Computed values

| crystal | space group | case | functional | result | observed |
|---|---|---|---|---|---|
| InGeTe3 | R-3 | temperature: 300 | r²SCAN+rVV10 | lattice thermal conductivity along [001] at 300 K obtained by solving the BTE with r2SCAN force constants 0.70 W/m-K | thermal conductivity 1.083 W/(m K) (polycrystal, 300 K, less the electrons' part, total conductivity less the Wiedemann-Franz electronic part) |
| stannite-type Cu2MgSnSe4 | - | temperature: 300 | r²SCAN+rVV10 | lattice thermal conductivity along [001] at 300 K obtained by solving the BTE with r2SCAN force constants 4.11 W/m-K | - |
| Cd4Te2SeS | I-4 | temperature: 300 | r²SCAN+rVV10 | lattice thermal conductivity along [001] at 300 K obtained by solving the BTE with r2SCAN force constants 3.70 W/m-K | - |
| SrZn2O3 | Pmn21 | temperature: 300 | DFT-r2SCAN | lattice thermal conductivity along [001] at 300 K obtained by solving the BTE with r2SCAN force constants 5.63 W/m-K | - |
| Cu2CdSnSeS3 | Cm | temperature: 300 | DFT-r2SCAN | lattice thermal conductivity along [001] at 300 K obtained by solving the BTE with r2SCAN force constants 5.23 W/m-K | - |
| CaNdMgTaO6 | Pc | temperature: 300 | DFT-r2SCAN | lattice thermal conductivity along [001] at 300 K obtained by solving the BTE with r2SCAN force constants 3.81 W/m-K | - |
| MgCdSe2 | P-4m2 | temperature: 300 | DFT-r2SCAN | lattice thermal conductivity along [001] at 300 K obtained by solving the BTE with r2SCAN force constants 6.66 W/m-K | - |
| BiSc3(BO3)4 | R3 | temperature: 300 | DFT-r2SCAN | lattice thermal conductivity along [001] at 300 K obtained by solving the BTE with r2SCAN force constants 3.59 W/m-K | - |
| Ag2CuSbS4 | I-4 | temperature: 300 | DFT-r2SCAN | lattice thermal conductivity along [001] at 300 K obtained by solving the BTE with r2SCAN force constants 0.56 W/m-K | - |
| Zn2GeS4 | I-4 | temperature: 300, grain: 20 | DFT-r2SCAN | lattice thermal conductivity along [001] at 300 K obtained by solving the BTE with r2SCAN force constants 10.39 W/m-K | - |
| MgTiN2 | P2/c | temperature: 300 | DFT-r2SCAN | lattice thermal conductivity along [001] at 300 K obtained by solving the BTE with r2SCAN force constants 6.92 W/m-K | - |
| CuMg2GaSe4 | I-4 | temperature: 300, grain: 20 | DFT-r2SCAN | lattice thermal conductivity along [001] at 300 K obtained by solving the BTE with r2SCAN force constants 6.44 W/m-K | - |
| MgZnO2 | Pna21 | temperature: 300 | DFT-r2SCAN | lattice thermal conductivity along [001] at 300 K obtained by solving the BTE with r2SCAN force constants 28.58 W/m-K | - |
| Mg2CdTe3 | Cc | temperature: 300, grain: 20 | r²SCAN+rVV10 | lattice thermal conductivity along [001] at 300 K obtained by solving the BTE with r2SCAN force constants 4.75 W/m-K | - |
| chalcopyrite CuGaTe2 | - | temperature: 300 | DFT-r2SCAN | lattice thermal conductivity along [001] at 300 K obtained by solving the BTE with r2SCAN force constants 11.81 W/m-K | thermal conductivity 8 W/(m K) (polycrystal, 295 K, laser flash with Dulong-Petit heat capacity) |
| ZrTe4 | P21/m | temperature: 300 | r²SCAN+rVV10 | lattice thermal conductivity along [001] at 300 K obtained by solving the BTE with r2SCAN force constants 1.34 W/m-K | - |
| PbY2Te4 | Pnma | temperature: 300 | DFT-r2SCAN | lattice thermal conductivity along [001] at 300 K obtained by solving the BTE with r2SCAN force constants 0.58 W/m-K; r2SCAN isotope effect P = (κ_pure − κ_nat)/κ_nat on the lattice thermal conductivity at 300 K 0.32 % | - |
| YAlO3 | Pnma | temperature: 300 | DFT-r2SCAN | lattice thermal conductivity along [001] at 300 K obtained by solving the BTE with r2SCAN force constants 11.88 W/m-K | thermal conductivity 11 W/(m K) (orthorhombic, single crystal, 300 K, undoped) |
| ZnBeS2 | I-42d | temperature: 300, grain: 250 | DFT-r2SCAN | lattice thermal conductivity along [001] at 300 K obtained by solving the BTE with r2SCAN force constants 21.01 W/m-K | - |
| Hf3SnO8 | P1 | temperature: 300 | DFT-r2SCAN | lattice thermal conductivity along [001] at 300 K obtained by solving the BTE with r2SCAN force constants 5.88 W/m-K | - |
| MgZn2Se3 | Cmc21 | temperature: 300 | DFT-r2SCAN | lattice thermal conductivity along [001] at 300 K obtained by solving the BTE with r2SCAN force constants 12.80 W/m-K | MgZn2Se3 (alloy, P63mc): thermal conductivity 2.287 W/(m K) (295 K, photopyroelectric calorimetry) |
| MgZn3S4 | I-42m | temperature: 300 | r²SCAN+rVV10 | lattice thermal conductivity along [001] at 300 K obtained by solving the BTE with r2SCAN force constants 19.59 W/m-K | - |
| In2AlP3 | Imm2 | temperature: 300 | DFT-r2SCAN | lattice thermal conductivity along [001] at 300 K obtained by solving the BTE with r2SCAN force constants 29.82 W/m-K | - |
| MgGa2SiN4 | Pmn21 | temperature: 300, grain: 20 | DFT-r2SCAN | lattice thermal conductivity along [001] at 300 K obtained by solving the BTE with r2SCAN force constants 75.46 W/m-K | - |
| ErBiO3 | Pnma | temperature: 300 | DFT-r2SCAN | lattice thermal conductivity along [001] at 300 K obtained by solving the BTE with r2SCAN force constants 5.16 W/m-K | - |
| YCu2ScTe4 | P3m1 | temperature: 300 | r²SCAN+rVV10 | lattice thermal conductivity along [001] at 300 K obtained by solving the BTE with r2SCAN force constants 2.62 W/m-K | - |
| KLiCdTe2 | I-4m2 | temperature: 300 | r²SCAN+rVV10 | lattice thermal conductivity along [001] at 300 K obtained by solving the BTE with r2SCAN force constants 0.66 W/m-K | - |
| AgCdGaTe3 | Cc | temperature: 300 | r²SCAN+rVV10 | lattice thermal conductivity along [001] at 300 K obtained by solving the BTE with r2SCAN force constants 1.66 W/m-K | - |
| Y2GeO5 | C2/c | temperature: 300 | DFT-r2SCAN | lattice thermal conductivity along [001] at 300 K obtained by solving the BTE with r2SCAN force constants 3.05 W/m-K; r2SCAN isotope effect P = (κ_pure − κ_nat)/κ_nat on the lattice thermal conductivity at 300 K 0.17 % | - |
| Mg3ZnTe4 | I-42m | temperature: 300 | DFT-r2SCAN | lattice thermal conductivity along [001] at 300 K obtained by solving the BTE with r2SCAN force constants 11.99 W/m-K | - |
| AlSe | R3m | - | r²SCAN+rVV10 | lattice thermal conductivity along [001] at 300 K obtained by solving the BTE with r2SCAN force constants 1.92 W/m-K; thermal-conductivity-weighted median phonon mean free path at 300 K from r2SCAN BTE calculations 96.7 nm; isotopically pure average lattice thermal conductivity at 300 K (r2SCAN, BTE) 27.27 W/m-K; relative weight of four-phonon processes in the scattering of heat-conducting phonons at 300 K (r2SCAN Boltzmann transport) 10.2 % | - |
| MgZnS2 | Pna21 | temperature: 300 | DFT-r2SCAN | lattice thermal conductivity along [001] at 300 K obtained by solving the BTE with r2SCAN force constants 13.69 W/m-K | - |